Calculated properties

Q: What does SevenNet-l3i5+D3(BJ) (machine-learned potential) give for In3GaSe4 in P3m1?
A: The volume is 28.5 Å³/atom.

Task: estimate the r²SCAN result for ZrTi5N6 in C2/m.
Answer: volume 10.0 Å³/atom

Task: estimate the PET-OMat-S (machine-learned potential) result for Li₈GeO₆ in P6₃cm.
Answer: volume 9.6 Å³/atom
Measurements on it find a volume of 9.37 Å³/atom (diffraction).

Q: What does MACE-MPA-0 (machine-learned potential) give for 1T-PdTe₂?
A: The volume is 25.4 Å³/atom.
Measurements on it find a volume of 23.90 Å³/atom (113 K, diffraction).

Q: What does PBEsol give for Sr₂TiSnO₆ in P4/mmm (under an applied pressure of 6 GPa)?
A: The volume is 12.2 Å³/atom.

Task: estimate the PET-MAD-S 1.6+D3(BJ) (machine-learned potential) result for Ga₄AlAsPSb₃ in Cm.
Answer: volume 25.4 Å³/atom

Q: What does PET-OMat-S (machine-learned potential) give for CrNbS₄ in Cmmm (uniaxially strained by +1% along [001])?
A: The volume is 19.4 Å³/atom.

Task: estimate the PET-MAD-S 1.6 (machine-learned potential) result for ordered Sn₀.₃₇₅Si₀.₁₂₅Ge₀.₅ in P3m1.
Answer: volume 27.1 Å³/atom

Task: estimate the GFN1-xTB (tight binding) result for ordered Si₀.₅Sn₀.₅ in Imm2.
Answer: volume 27.2 Å³/atom

Q: What does rev-vdW-DF2 give for Ge₃Cl₈ in P2₁/c (uniaxially strained by +0.8% along [010])?
A: The volume is 24.4 Å³/atom.

Q: What does PBE give for ordered Ge₀.₁₈₇₅Si₀.₈₁₂₅ in Cm?
A: The volume is 21.1 Å³/atom.

Q: What does SevenNet-0 (machine-learned potential) give for CrMoN2 in Pmm2?
A: The volume is 9.4 Å³/atom.

Q: What does PBE give for AlSb in F-43m?
A: The volume is 30.1 Å³/atom.
Experimentally, AlSb (F-43m) has a volume of 28.86 Å³/atom (diffraction).

Task: estimate the PET-OMat-S (machine-learned potential) result for ordered MoSi₀.₅Ge₁.₅ in Amm2.
Answer: volume 14.9 Å³/atom

Q: What does LDA give for CdZn₂Te₃ in P3m1 (uniaxially strained by -2% along [1-100])?
A: The volume is 29.3 Å³/atom.

Task: estimate the PET-OMAD-S (machine-learned potential) result for NaYBi₆ in P4/mmm (under an applied pressure of 3 GPa).
Answer: volume 27.6 Å³/atom

Task: estimate the rSCAN result for D022 VAl₃.
Answer: volume 14.4 Å³/atom

Task: estimate the PBEsol result for CoNi₂Si in Fm-3m.
Answer: volume 10.5 Å³/atom

Q: What does PBE give for HfO₂ in P4₂/nmc?
A: The volume is 11.0 Å³/atom.
When HfO2 (P21/c) is measured, the volume is 11.53 Å³/atom (diffraction).

Task: estimate the PBE result for Sr2ZrRuO6 in I4/m (+2% uniaxial strain along [001]).
Answer: volume 13.4 Å³/atom

Q: What does PBE give for YInB₂N₄ in Cm?
A: The volume is 12.8 Å³/atom.

Task: estimate the PBE result for GaAs.
Answer: volume 24.0 Å³/atom
Experimentally, it has a volume of 22.59 Å³/atom (diffraction).

Task: estimate the PET-MAD-S 1.6 (machine-learned potential) result for InAl3N4 in Cm (+1.5% uniaxial strain along [010]).
Answer: volume 11.7 Å³/atom

Q: What does MACE-MPA-0 (machine-learned potential) give for LiCu₇O₄ in C2/m?
A: The volume is 13.1 Å³/atom.